With PBEsol, we obtain for CoAsS (Pmn21) an energy of formation of -0.6 eV per atom.

With PBEsol, we obtain for Zr3GeO8 (I-42m) (+2% biaxial strain in the (110) plane, other dimensions held) a lowest optical phonon at the zone centre (negative if imaginary) of 112.4 cm⁻¹, a mean electronic relative permittivity of 5.275 and a long-wavelength refractive index (mean over directions) of 2.297.

Calculations on Mg4ZnGa (I422) with HSE06 yield a density of states within about 0.2 eV of the Fermi level of 0.330 states/eV per atom.

Measurements on Ge (Fd-3m) at ambient pressure find a = 5.66 Å. Measurements on Ge (diamond cubic, Fd-3m) at ambient pressure find a density of 5.323 g/cm³ (293 K). With r2SCAN, we obtain for diamond-cubic Ge (at 2 GPa) a lattice constant a of 5.625 Å, a density of 5.420 g/cm³, a mean distance to the nearest neighbour of 2.436 Å, a shortest distance from Ge to its first shell of neighbours of 2.436 Å, a longest distance from Ge to its first shell of neighbours of 2.436 Å and a change in volume of -2.599 %.